Task: estimate the DFT-r2SCAN result for monoclinic RbVS2O8 in #12.
Answer: magnetization M 0.2 μB per atom

Q: What does BEEF-vdW give for hexagonal Co3Mn in #187 (lattice fixed to that of Co3Pt)?
A: The magnetization M is 2.1 μB per atom.
In the lab, unstrained Co0.75Mn0.25 (alloy, Fm-3m) shows a saturation moment per atom of 0.5 μB (magnetisation).

Q: What does DFT-PBEsol give for monoclinic Fe2Pt6CuAg in #8?
A: The calculated bandgap energy is 0.0 eV.

Q: What does DFT-r2SCAN give for orthorhombic BeFe2O4 in #62?
A: The maximum local spin moment is 4.090 Bohr magnetons.

Task: estimate the DFT-HSE06 result for TiNiGe half-Heusler.
Answer: cell volume per atom 15 Å^3/atom

Q: What does DFT-PBEsol give for Zr4Pt4SiGe3 in Pm?
A: The minimum optical phonon frequency ω_min at the Γ point (imaginary modes negative) is 70.29 cm⁻¹.

Q: What does DFT-r2SCAN give for rhombohedral In2Ga3N5 in #160?
A: The lattice parameter along the a axis is 3.322 angstrom, the lattice constant c is 41.07 angstrom, the calculated density is 6.460 g/cm³, the average nearest-neighbor distance ⟨dNN⟩ is 1.995 angstrom, the minimum first-shell distance around In is 2.099 angstrom and the distance from indium to the furthest atom in its first coordination sphere is 2.175 angstrom.

Q: What does vdW-DF-C09 give for CuNiO2 in Pmmm (+1% uniaxial strain along [010])?
A: The D(E) averaged from about 0.4 eV below to about 0.4 eV above EF is 0.561 states/eV per atom.

Q: What does r2SCAN+D3(BJ) give for C6H21GaN3P in Cc?
A: The formation energy is -0.1 eV/atom.

Task: estimate the PET-OMAD-S (machine-learned potential) result for IrGa in Pnma.
Answer: cell volume per atom 15 Å^3/atom
Experimentally, IrGa (Pm-3m) has a volume of 13.55 Å³/atom (diffraction).

Task: estimate the DFT-r2SCAN result for B1 YSe (under 4.5 GPa).
Answer: cell volume per atom 23 Å^3/atom
In experiments on YSe (Fm-3m) at ambient pressure, the volume is 23.19 Å³/atom (diffraction).

Task: estimate the r2SCAN+D3(BJ) result for monoclinic ZrPt2Se6 in #12 (+2.4% (001) biaxial strain, out-of-plane dimension fixed).
Answer: effective mass of electrons 0.67 mₑ

Task: estimate the DFT-r2SCAN result for monoclinic Sr4Ca2SnGeSe8 in #12 (sheared by +3.6% between the [001] and [010] axes).
Answer: calculated bandgap energy 1.9 eV

Task: estimate the DFT (LDA) result for HfZrCuAgSn4 in Pmm2 (remark: doubtful: it includes the strain energy of another functional's geometry).
Answer: formation energy -0.3 eV/atom

Q: What does DFT-r2SCAN give for L12 UIn3 (remark: not the ground state)?
A: The K0 is 69 GPa.

Task: estimate the BEEF-vdW result for tetragonal CoPt2Pd5 in #139 (opposite spins on successive (001) layers).
Answer: magnetization M 0.0 μB per atom

Q: What does evGW0@PBEsol give for PF3 in Ama2 (remark: doubtful: the result may owe much to the strain of another method's geometry)?
A: The 589 nm reflectivity is 2.195 %, the optical constant n at 589 nm is 1.348, the optical constant n at 193 nm is 1.406 and the imaginary refractive index (193 nm) is 0.000.

Q: What does GW (G₀W₀@r2SCAN) give for trigonal Cs2SeO3 in #150?
A: The calculated Eg (direct) is 6.667 eV.

Q: What does HSE06+D3 give for monoclinic Al2TeSe4 in #12 (lattice fixed to that of Ga2TeSe4)?
A: The calculated Eg (direct) is 2.375 eV and the mh* (harmonic average over directions) is 0.736 mₑ.

Task: estimate the DFT-r2SCAN result for orthorhombic K2PdS2 in #36.
Answer: effective mass of electrons 0.80 mₑ

Q: What does DFT-HSE06 give for orthorhombic BaFePtP2 in #22 ([110] axis strained uniaxially by -1.5%)?
A: The magnetization M is 0.0 μB per atom.

Q: What does DFT-r2SCAN give for orthorhombic Ca2Co2Cu in #71 (uud spin arrangement)?
A: The D(E) averaged from about 0.4 eV below to about 0.4 eV above EF is 0.767 states/eV per atom, the DOS spin polarization near EF is -19.21 % and the maximum local spin moment is 1.448 Bohr magnetons.

Task: estimate the EAM (force field) result for cubic MgTiFe4 in #216 ([111] axis strained uniaxially by +0.5%).
Answer: cell volume per atom 14 Å^3/atom

Task: estimate the DFT-r2SCAN result for BaTa2S6 in C2/m.
Answer: formation energy -1.3 eV/atom

Q: What does DFT-PBEsol give for KTaO3 in Pm-3m (+1% biaxial strain in the (110) plane) (remark: doubtful)?
A: The mh* (harmonic average over directions) is 1.468 mₑ.

Task: estimate the PET-OMat-S (machine-learned potential) result for tetragonal Ag8Sn in #139.
Answer: elastic stiffness constant C44 31.26 GPa, Hill-averaged Poisson ratio 0.394, polycrystalline longitudinal sound velocity 3.310 km/s, shear sound speed (polycrystalline) 1.387 km/s and Debye characteristic temperature from elastic data 176.6 K

Task: estimate the B1WC result for Au2CuAsO4 in P1.
Answer: calculated bandgap energy 1.1 eV

Task: estimate the PET-OMAD-S (machine-learned potential) result for HfNb3O8 in R-3m.
Answer: cell volume per atom 10 Å^3/atom

Task: estimate the PET-OMat-S (machine-learned potential) result for cubic BaPtSn in #198.
Answer: K0 53 GPa

Q: What does DFT-HSE06 give for cubic Zn6InO8 in #225?
A: The calculated bandgap energy is 0.0 eV.

Task: estimate the DFT-HSE06 result for monoclinic CsKLaBiS4 in #10.
Answer: calculated bandgap energy 2.7 eV

Task: estimate the DFT (LDA) result for tetragonal FeCo3 in #123.
Answer: magnetization M 1.9 μB per atom